Calculated properties

Compound  Symmetry  System  Theory  Result  measured
TiZrPb2O6  #99  -  PBE  mh* (harmonic average over directions) 0.532 m_e  -
ordered Hg0.5Zn0.5Se  #156  -2.4% [1-100] uniaxial strain  PBEsol  cell length a 4.081 Å; cell parameter along the c axis 20.69 Å; mass per unit volume 6.956 g/cm³; mean nearest-neighbor separation 2.501 Å; minimum distance from Zn to its nearest neighbors 2.426 Å; distance from Zn to its farthest first-shell neighbor 2.501 Å  -
LaScSi2O7  #5  -  PBEsol  mass per unit volume 4.197 g/cm³; mean nearest-neighbor separation 1.736 Å; cell length a 6.916 Å; unit cell dimension b 8.767 Å; cell parameter along the c axis 4.668 Å; conventional-cell β 100.2 degrees  -
Ni3Co3FeMn  #166  -0.75% equibiaxial strain in (0001)  PBEsol  net spin moment 1.36 μB per atom  -
ordered W0.5Mo0.5Co3  #187  shear strain of +3.6% between the [1-100] and [0001] directions  EAM (force field)  E(ε) − E(0) -25.59 meV/atom; shear stress 1.405 GPa  -
orthorhombic TaNaO3  #62  -  PET-OMAD-S+D3(BJ) (machine-learned potential)  volume per atom 11.5 Å³ per atom  volume 11.74 Å³/atom (diffraction)
TaCaO3  #140  -  PBE  formation enthalpy -2.81 eV/atom  -
Al4Ni4CoMn  #99  +2% equibiaxial strain in (001)  PBE  cell length a 2.956 Å; cell parameter along the c axis 14.03 Å; mass per unit volume 6.188 g/cm³; mean nearest-neighbor separation 2.506 Å; minimum distance from Mn to its nearest neighbors 2.496 Å; distance from Mn to its farthest first-shell neighbor 2.956 Å  -